* CaLa2Ga [P4mm]: WC mean density of states in a window of roughly ±0.2 eV centred on EF 1.147 states/eV per atom, average Fermi velocity 2.198 10⁵ m/s
* Co1 Sc1 Zn1 Zr1 [No. 99], strained +1.5% in shear between [001] and [100]: PBEsol+SOC mean density of states in a window of roughly ±0.2 eV centred on EF 0.812 states/eV per atom, largest on-site spin moment 0.800 Bohr magnetons, maximum absolute local orbital moment 0.040 Bohr magnetons
* C1 N1 Ru1 Ti1 [No. 25]: HSE mean density of states in a window of roughly ±0.2 eV centred on EF 0.334 states/eV per atom, average Fermi velocity 3.085 10⁵ m/s
* ZrAl3-type Pd3In [No. 139], uniaxial strain ∥ [001]: +1%: MGGAC mean density of states in a window of roughly ±0.2 eV centred on EF 0.287 states/eV per atom
* Ag1 Ga1 Sc1 [No. 187]: HSE mean density of states in a window of roughly ±0.2 eV centred on EF 0.502 states/eV per atom, average Fermi velocity 5.457 10⁵ m/s, G_VRH 52.63 GPa, Young's modulus E in the Hill approximation 132.0 GPa, stiffness matrix element C11 189.7 GPa, stiffness matrix element C12 66.85 GPa
* Co4N [Pm-3m], +3% biaxial strain in the (111) plane: r2SCAN+SOC mean density of states in a window of roughly ±0.2 eV centred on EF 0.880 states/eV per atom, largest on-site spin moment 2.094 Bohr magnetons, maximum absolute local orbital moment 0.088 Bohr magnetons [expt.: Co4N (Pm-3m): ordered moment = 1.75 μB (film, for Co, 17 K, polarised neutron reflectivity at 0.5 T)]
* Ba2Au2Sn [Immm], +3% biaxial strain in the (100) plane, other dimensions held: mBEEF mean density of states in a window of roughly ±0.2 eV centred on EF 0.308 states/eV per atom
* Ge2 Ta1 Ti3 [No. 164]: r2SCAN+SOC mean density of states in a window of roughly ±0.2 eV centred on EF 0.569 states/eV per atom
* As2 Cr3 O2 Sr2 [No. 119], under 12 GPa pressure: HSE mean density of states in a window of roughly ±0.2 eV centred on EF 0.171 states/eV per atom, spin polarization ratio near the Fermi energy 2.74 %, largest on-site spin moment 3.542 Bohr magnetons [expt.: As2 Cr3 O2 Sr2 (I4/mmm) at ambient pressure: ordered moment = 2.19 μB (for Cr, 4 K, neutron powder diffraction)]
* Nb1 Ti1 Zn2 [No. 123], uniaxial strain ∥ [100]: +2%: WC mean density of states in a window of roughly ±0.2 eV centred on EF 0.694 states/eV per atom, average Fermi velocity 3.719 10⁵ m/s
* Ti3RuCN3 [R3m]: GGA-PBEsol mean density of states in a window of roughly ±0.2 eV centred on EF 0.506 states/eV per atom
* O2 Pb1 [No. 141], +3% biaxial strain parallel to (100): WC mean density of states in a window of roughly ±0.2 eV centred on EF 0.755 states/eV per atom
* Mg2Al [P63/mmc]: GGA-PBEsol mean density of states in a window of roughly ±0.2 eV centred on EF 0.425 states/eV per atom, direction-averaged Drude plasma frequency 8.356 eV, basal-plane Drude plasma energy ħω_p 8.168 eV, c-axis Drude plasma frequency 8.720 eV, product of resistivity and electron mean free path, averaged over directions 8.422 10⁻¹⁶ Ω m², bulk resistivity × MFP, basal plane 8.751 10⁻¹⁶ Ω m²
* rock-salt GaTe [Fm-3m]: optB88-vdW mean density of states in a window of roughly ±0.2 eV centred on EF 0.441 states/eV per atom, average Fermi velocity 10.44 10⁵ m/s
* Ru2Pt [R32]: GGA-PBEsol mean density of states in a window of roughly ±0.2 eV centred on EF 1.104 states/eV per atom, direction-averaged Drude plasma frequency 5.294 eV, basal-plane Drude plasma energy ħω_p 5.072 eV, c-axis Drude plasma frequency 5.713 eV, product of resistivity and electron mean free path, averaged over directions 6.934 10⁻¹⁶ Ω m², bulk resistivity × MFP, basal plane 8.074 10⁻¹⁶ Ω m²
* Bi1 Cu3 S2 Te2 [No. 35]: DFT-LDA mean density of states in a window of roughly ±0.2 eV centred on EF 0.439 states/eV per atom